compound & functional & volume [Å³ per atom] & measured \\
\hline
hexagonal close-packed osmium & PBE & 14.2 & volume 13.99 Å³/atom (diffraction) \\